DFT results

At the PBEsol level, ordered Ge0.125Si0.875 [Pmm2, No. 25] (under 1 GPa) shows a lowest q = 0 optical phonon frequency ν_opt (minus sign if imaginary) of 103.3 cm-1.
According to SevenNet-l3i5 (machine-learned potential), LaBaAgTeO6 [F-43m, No. 216] has a lowest q = 0 optical phonon frequency ν_opt (minus sign if imaginary) of -230.8 cm-1.
According to PET-MAD-S 1.6+D3(BJ) (machine-learned potential), YCsF4 [R-3m, No. 166] has a lowest q = 0 optical phonon frequency ν_opt (minus sign if imaginary) of 63.23 cm-1.
At the r2SCAN level, TiSi [Cmmm] (+1.5% biaxial strain in the (001) plane) shows a lowest q = 0 optical phonon frequency ν_opt (minus sign if imaginary) of 142.4 cm-1.
According to PBE, NiCoFe2 [P4/mmm, No. 123] has a lowest q = 0 optical phonon frequency ν_opt (minus sign if imaginary) of 173.3 cm-1.
According to SevenNet-l3i5 (machine-learned potential), Hf2Ti2Si3Ge [Pm] has a lowest q = 0 optical phonon frequency ν_opt (minus sign if imaginary) of 99.52 cm-1.
According to PBE, PdPtSbBi [P3m1, No. 156] has a lowest q = 0 optical phonon frequency ν_opt (minus sign if imaginary) of 68.14 cm-1.
At the MACE-MPA-0+D3(BJ) (machine-learned potential) level, magnesium germanium nitride [R-3m, No. 166] ((0001) plane strained biaxially by +2%, remaining dimensions unchanged) shows a lowest q = 0 optical phonon frequency ν_opt (minus sign if imaginary) of 181.0 cm-1.
According to WC, 2H-carborundum has a lowest q = 0 optical phonon frequency ν_opt (minus sign if imaginary) of 253.9 cm-1.
According to vdW-DF-cx, cubic perovskite PbKCl3 has a lowest q = 0 optical phonon frequency ν_opt (minus sign if imaginary) of -64.51 cm-1.
According to MACE-MPA-0 (machine-learned potential), ordered Hf0.5Ti0.5NbN2 [P2/m, No. 10] has a lowest q = 0 optical phonon frequency ν_opt (minus sign if imaginary) of -74.95 cm-1.
According to MACE-MPA-0 (machine-learned potential), NiCoMn2 [P4/mmm, No. 123] has a lowest q = 0 optical phonon frequency ν_opt (minus sign if imaginary) of 177.3 cm-1.
At the PET-MAD-S 1.6+D3(BJ) (machine-learned potential) level, wurtzite mercuric telluride ((11-20) plane strained biaxially by +1.5%, remaining dimensions unchanged) shows a lowest q = 0 optical phonon frequency ν_opt (minus sign if imaginary) of 19.21 cm-1.
At the Stillinger-Weber (force field) level, Zn3SSeTe [P3m1, No. 156] shows a lowest q = 0 optical phonon frequency ν_opt (minus sign if imaginary) of 63.91 cm-1.
At the r2SCAN level, a sheet of C (+3% uniaxial strain along a shortest lattice vector) shows a lowest q = 0 optical phonon frequency ν_opt (minus sign if imaginary) of 886.0 cm-1.
According to PET-OMat-S (machine-learned potential), Ta3SbO10 [Amm2, No. 38] has a lowest q = 0 optical phonon frequency ν_opt (minus sign if imaginary) of 18.55 cm-1.
At the PBE level, Zr3SrBa2O9 [P4/mmm, No. 123] shows a lowest q = 0 optical phonon frequency ν_opt (minus sign if imaginary) of -34.05 cm-1.
At the MACE-MPA-0 (machine-learned potential) level, Bi4KO6I [P6/mmm, No. 191] shows a lowest q = 0 optical phonon frequency ν_opt (minus sign if imaginary) of -78.32 cm-1.
At the PET-OMat-S (machine-learned potential) level, ordered HgS0.625Se0.375 [P3m1, No. 156] shows a lowest q = 0 optical phonon frequency ν_opt (minus sign if imaginary) of 13.95 cm-1.
At the PBEsol level, BaTiO3 [Amm2] (-1.5% uniaxial strain along [010]) shows a lowest q = 0 optical phonon frequency ν_opt (minus sign if imaginary) of -138.8 cm-1, an average electronic part of the relative permittivity of 6.170 and a direction-averaged n(0) of 2.484. Experiment gives unstrained BaTiO3 (P4mm) an electronic permittivity of 5.4. Experiment gives unstrained BaTiO3 (orthorhombic, Amm2) a refractive index of 2.395 (at 589 nm, least principal value).
According to GFN1-xTB (tight binding), B20 CoSi [P213] (-1% biaxial strain in the (001) plane) has a lowest q = 0 optical phonon frequency ν_opt (minus sign if imaginary) of 166.2 cm-1.
According to PBEsol, In2GaAlSe6 [R3] has a lowest q = 0 optical phonon frequency ν_opt (minus sign if imaginary) of 51.95 cm-1.
At the PBEsol level, CdCaC2O6 [R-3, No. 148] shows a lowest q = 0 optical phonon frequency ν_opt (minus sign if imaginary) of 93.70 cm-1, an average electronic part of the relative permittivity of 3.080, a direction-averaged n(0) of 1.755 and an optical birefringence (extraordinary minus ordinary) of -0.230.
At the MACE-MPA-0 (machine-learned potential) level, SbPbBiO6 [P312, No. 149] shows a lowest q = 0 optical phonon frequency ν_opt (minus sign if imaginary) of 61.97 cm-1.
At the SevenNet-l3i5+D3(BJ) (machine-learned potential) level, 3R-MoSSe [R3m] (+3% uniaxial strain along [11-20], other dimensions held) shows a lowest q = 0 optical phonon frequency ν_opt (minus sign if imaginary) of 168.7 cm-1.
At the MACE-MPA-0 (machine-learned potential) level, NbSi4CGe4 [R3m, No. 160] shows a lowest q = 0 optical phonon frequency ν_opt (minus sign if imaginary) of 32.93 cm-1.
According to PBEsol, Al4P3As [Amm2] (-1.2% uniaxial strain along [010]) has a lowest q = 0 optical phonon frequency ν_opt (minus sign if imaginary) of 79.41 cm-1, an average electronic part of the relative permittivity of 8.578 and a direction-averaged n(0) of 2.929.
According to PBEsol, LaScO3 [P21/m] (on the lattice of LaYO3) has a lowest q = 0 optical phonon frequency ν_opt (minus sign if imaginary) of 100.9 cm-1, an average electronic part of the relative permittivity of 4.828 and a direction-averaged n(0) of 2.197. When LaScO3 (Pnma) is measured, the refractive index is 2.11 (film, ellipsometry at 400 nm).
According to PBE, β′-ZnAu ([001]–[110] shear strain: +1.5%) has a lowest q = 0 optical phonon frequency ν_opt (minus sign if imaginary) of 121.9 cm-1.
At the PBE level, Cd2SrP2 [P-3m1, No. 164] shows a lowest q = 0 optical phonon frequency ν_opt (minus sign if imaginary) of 71.55 cm-1.
At the SevenNet-0+D3(BJ) (machine-learned potential) level, tantalum monoarsenide [I41md, No. 109] ((001) plane strained biaxially by -2.25%, remaining dimensions unchanged) shows a lowest q = 0 optical phonon frequency ν_opt (minus sign if imaginary) of 89.09 cm-1.
At the WC level, ReO3-type tungstic oxide ((110) biaxial strain, ε = +0.8%) shows a lowest q = 0 optical phonon frequency ν_opt (minus sign if imaginary) of -281.2 cm-1.